According to DFT-r2SCAN, Cu2TiS4 in Imma has a net spin moment of 0.00 μB/atom.

According to DFT-r2SCAN, Ti16Si31As in C2 has a net spin moment of 0.00 μB/atom.

At the DFT-r2SCAN level, V3Mn4Al in Im-3m, #229 shows a net spin moment of 0.50 μB/atom.

When SrAl2O4 (P21) is measured, the formation enthalpy is -2325 kJ/mol (298 K, Barin's thermochemical tables). According to r²SCANh, SrAl2O4 in P21, #4 has a formation energy of -3.35 eV per atom.

At the r²SCAN, initial state alone level, B1 ScN (element: N) shows an average N 1s binding energy in the initial-state approximation of 394.63 eV and a site-to-site spread (max − min) of N 1s binding energies in the initial-state approximation of 0.00 eV.

At the r²SCAN+U level, Sr4Ca3Co4Ge(PO4)8 in P1, #1 shows a formation energy of -2.71 eV per atom.

When Li3AlH6 (R-3) is measured, the density is 1.02 g/cm³. At the DFT-r2SCAN level, alpha-Li3AlH6 shows a density of 1.03 g cm⁻³, a signed distance to the hull of all other phases (positive above) of -16 meV atom⁻¹ and a cohesive energy of 2.57 eV per atom.

At the r²SCAN+rVV10, against HSE06's band edges level, Al substituting for Te (Al_Te) in BaTeS3 in Pnma, #62 shows a position of the defect's donor level below E_CBM of 1.83 eV, a defect acceptor level above the valence band edge of 0.85 eV and a depth of the defect's deepest level from the nearer band edge of 0.85 eV.

According to r²SCAN+rVV10, Tl2ZrI6 in R-3, #148 has an elastic shear modulus of 5 GPa and a Young's modulus of 12 GPa.

According to r²SCAN+rVV10, BaBS3 in P1, #1 has an elastic shear modulus of 13 GPa and a Young's modulus of 34 GPa.

At the r²SCAN, against HSE06's band edges level, the P interstitial (P_i) in ordered MgSe0.5S0.5 in P-4m2, #115 shows a position of the defect's donor level below E_CBM of 2.11 eV, a defect acceptor level above the valence band edge of 2.50 eV and a depth of the defect's deepest level from the nearer band edge of 1.72 eV.

According to DFT-r2SCAN, Mo6AlGe in P-4m2, #115 has a formation energy of -0.21 eV per atom.